formula, space group, system, theory, remark, result, experiment
Si2COS, "Cc, No. 9", -1.6% [010] uniaxial strain, DFT (PBE), -, computed band gap 2.68 eV, -
ordered Ge1.5Si1.5N4, "C2, No. 5", +1.2% [100] uniaxial strain, PET-OMat-S (machine-learned potential), -, mean atomic volume 10.7 Å³ per atom, -
In2Ga2As3Bi, "P3m1, No. 156", -, PET-OMat-S (machine-learned potential), -, mean atomic volume 29.0 Å³ per atom, -
BaSrZrTiO6, F-43m, -, r2SCAN meta-GGA, -, computed direct band gap 2.858 eV, -
CoNiZnF6, "P42nm, No. 102", -, PBE+U, -, mean atomic volume 11.9 Å³ per atom, -
TiGeO4, "Cmmm, No. 65", -, SevenNet-0 (machine-learned potential), -, mean atomic volume 10.3 Å³ per atom, -
ZrTiS2Se2, "P3m1, No. 156", ε_biax = -1% in the (0001) plane, HSE06 hybrid DFT, "doubtful: the step to a band edge, which was taken from another method's bands, may not hold here", computed band gap 0.32 eV, -
HfV3Si8, "Amm2, No. 38", in the HfTi3Si8 lattice, DFT (PBEsol), -, DOS near E_F (about ±0.4 eV) 0.597 states/eV per atom, -
IrO2, "P42/mnm, No. 136", -, DFT (PBEsol), -, mean atomic volume 10.6 Å³ per atom, volume 10.68 Å³/atom (diffraction)
PtSSe, "P-3m1, No. 164", "ordering with P-3m1 symmetry, 12% of pairs unlike", r2SCAN+D3(BJ), doubtful, DOS near E_F (about ±0.4 eV) 0.165 states/eV per atom, -
ordered Ga0.5Al0.5P, "P3m1, No. 156", -3% [11-20] uniaxial strain, r2SCAN meta-GGA, -, "lowest zone-centre optic mode frequency (negative when imaginary) 94.78 1/cm; orientationally averaged electronic relative permittivity ε_r,∞ 8.312; n_avg (long-wavelength limit, mean over directions) 2.883", -
PbSiC2, "P3m1, No. 156", -, GW (G0W0 from PBE), -, computed band gap 0.83 eV, -
Mg2GeO4, P-3m1, -, optB86b-vdW, -, conduction-band effective mass 0.38 m₀, -
MgZnAl4O8, "F-43m, No. 216", ε_biax = +0.75% in the (001) plane, SevenNet-l3i5 (machine-learned potential), -, strain energy 0.824 meV per atom; ⟨σ_∥⟩ (tension positive) 1.789 GPa, -
ordered HfSi0.75Ge0.25, "P2/m, No. 10", -, DFT (PBEsol), -, mean atomic volume 17.3 Å³ per atom, -
ordered Hf0.25Zr0.75O2, "Pmm2, No. 25", -1% [010] uniaxial strain, PET-MAD-S 1.6 (machine-learned potential), -, mean atomic volume 11.2 Å³ per atom, -